Simulation summary

r²SCAN gives orthorhombic ZnAl₂P₂S (Pmn2₁) a shear modulus G of 46 GPa and a Young's modulus of 116 GPa.

GGA-PBEsol gives trigonal LuCuS₂ (P3m1) an average volume per atom of 19 Å³/atom. When LuCuS2 (Pnma) is measured, the volume is 20.06 Å³/atom (diffraction).

r²SCAN+rVV10 gives Sr2Mg2As2S (R-3m) a shear modulus G of 39 GPa and a Young's modulus of 94 GPa.

r²SCAN gives cubic LiAg₃O₄ (P4̄3n) a magnetization M of 0.0 Bohr magnetons per atom.

r²SCAN gives monoclinic AgGeSiP₃ (Cm) a shear modulus G of 42 GPa and a Young's modulus of 107 GPa.

r²SCAN gives tetragonal ZnSiAs₂ (P4̄m2) an E_f of -0.2 eV per atom. When ZnSiAs2 (I-42d) is measured, the formation enthalpy is -0.241 eV/atom.

r²SCAN predicts that GaHf3N2 (P63/mmc) has an average volume per atom of 14 Å³/atom.

r²SCAN gives trigonal NaLiHfZr₃N₆ (P3₁12) a calculated E_gap of 1.1 eV.